vdW-DF2 run on tetragonal silver indium ditelluride [I-42m], (110) in-plane biaxial strain of +0.5% finished: volume per atom = 40.3 Å3/atom; vs experiment: unstrained AgInTe2 (I-42d): volume 33.02 Å³/atom (diffraction)
MS-PBEl run on Cr3Si-type Nb3Si finished: volume per atom = 16.5 Å3/atom; vs experiment: Nb3Si (Pm-3m): volume 18.79 Å³/atom (diffraction)
LDA run on Cd5Ag [P4/mmm] finished: volume per atom = 19.1 Å3/atom
vdW-DF-cx run on rhombohedral GaInSSe [R3m], (0001) in-plane biaxial strain of -2% finished: volume per atom = 25.1 Å3/atom
PET-OMat-S (machine-learned potential) run on tetragonal tungsten hemiboride [I4/mcm] finished: volume per atom = 12.4 Å3/atom; vs experiment: volume 12.26 Å³/atom (diffraction)
SCAN+rVV10 run on rhombohedral HfTeH2 [R-3m] finished: volume per atom = 14.4 Å3/atom
r²SCAN run on tetragonal PtCoSi4 [P4/mmm] finished: volume per atom = 14.1 Å3/atom
r²SCAN run on orthorhombic GaPt3 [Fmmm] finished: volume per atom = 15.1 Å3/atom; vs experiment: GaPt3 (P4/mbm): volume 14.76 Å³/atom (diffraction)
WC run on cubic tungsten(IV) oxide [Fm-3m] finished: volume per atom = 9.8 Å3/atom; vs experiment: WO2 (P21/c): volume 11.09 Å³/atom (diffraction)
r²SCAN run on rhombohedral AlIn4PAs4 [R3m] finished: volume per atom = 26.8 Å3/atom
HSE run on trigonal Zr2MoC3 [P3m1] finished: volume per atom = 14.9 Å3/atom
HSE run on cubic AgNi3N [Pm-3m], (001) in-plane biaxial strain of -3% finished: volume per atom = 11.0 Å3/atom
LDA run on tetragonal AgPtZr [I4mm] finished: volume per atom = 17.3 Å3/atom
r²SCAN run on D019 Mg3Y finished: volume per atom = 25.1 Å3/atom
LDA run on cubic GaBaH5 [F-43m] finished: volume per atom = 11.1 Å3/atom
r²SCAN run on tetragonal CuNa5O2Te [P4/mmm] finished: volume per atom = 20.3 Å3/atom
optB88-vdW run on tetragonal AuNi5 [P4/mmm] finished: volume per atom = 12.1 Å3/atom
LDA run on KSnBrI2 [P21/m] finished: volume per atom = 33.5 Å3/atom
BEEF-vdW run on cubic CaSrCs2Br6 [Fm-3m] finished: volume per atom = 42.1 Å3/atom
r2SCAN+rVV10 run on rhombohedral MgBe3SeTe3 [R3m] finished: volume per atom = 23.5 Å3/atom
GGA-PBEsol run on Pt4Si3Ge [Pm], -3% uniaxial strain along [001] finished: volume per atom = 15.1 Å3/atom
MACE-MPA-0 (machine-learned potential) run on Sc2Pd2Zn [C2/m] finished: volume per atom = 18.5 Å3/atom
MACE-MPA-0 (machine-learned potential) run on triclinic BiSb3Nb4O16 [P1] finished: volume per atom = 14.6 Å3/atom
mBEEF run on MgCN2 [R-3m], -0.5% biaxial strain in the (11-20) plane finished: volume per atom = 10.8 Å3/atom